{"formula": "niobium tungsten cobalt germanide Nb3WCo2Ge3", "sg": "Amm2", "xc": "DFT (PBEsol)", "calculated energy gap [eV]": 0.00}
{"formula": "thallium gallium fluoride TlGaF6", "sg": "R-3", "case": "+3% biaxial strain in the (0001) plane, other dimensions held", "xc": "hybrid DFT (HSE06)", "calculated energy gap [eV]": 4.79}
{"formula": "tin lead oxide Sn3PbO8", "sg": "Pm", "case": "+1% biaxial strain in the (001) plane", "xc": "DFT (PBEsol)", "calculated energy gap [eV]": 0.48}
{"formula": "ruthenium gallium hydride RuGaH6", "sg": "R-3", "xc": "DFT (r2SCAN)", "calculated energy gap [eV]": 0.00}
{"formula": "manganese cobalt germanide MnCo2Ge", "sg": "Fm-3m", "case": "+1.5% biaxial strain in the (001) plane", "xc": "DFT-LDA", "calculated energy gap [eV]": 0.00, "expt.": "unstrained MnCo2Ge (L21 Heusler, Fm-3m): band gap 0 eV (metallic, no gap)"}
{"formula": "VPt2Al4", "sg": "R-3m", "case": "+3% uniaxial strain along [1-100], other dimensions held", "xc": "DFT (PBEsol)", "remark": "not the ground state", "calculated energy gap [eV]": 0.00}
{"formula": "Fe-Rh-Pt compound Fe2Rh5Pt", "sg": "I4/mmm", "case": "-1.5% biaxial strain in the (001) plane", "xc": "DFT (PBEsol)", "calculated energy gap [eV]": 0.00}
{"formula": "manganese indium fluoride MnInF6", "sg": "R-3m", "xc": "optB88-vdW", "calculated energy gap [eV]": 0.00}
{"formula": "BaSr3O8", "sg": "Fmmm", "case": "-2% uniaxial strain along [001]", "xc": "GW (G0W0 from r²SCAN)", "calculated energy gap [eV]": 5.05}
{"formula": "VAu5Ag2", "sg": "I4/mmm", "xc": "hybrid DFT (HSE06)", "calculated energy gap [eV]": 0.00}
{"formula": "La-Ni-Sn compound LaNiSn2", "sg": "Cmcm", "xc": "MS-PBEl", "calculated energy gap [eV]": 0.00}
{"formula": "Ni-Ag-Cu compound NiAgCu2", "sg": "P2/m", "case": "+1% biaxial strain in the (100) plane", "xc": "HSE12s", "calculated energy gap [eV]": 0.00}